BC9N2Br2Cl5F2 (P-1): calculated and measured properties

### Volume
| source | value | notes |
|---|---|---|
| r2SCAN+rVV10 | 16.2 Å³/atom | calculated |
| measured | 16.62 Å³/atom | 90 K, diffraction |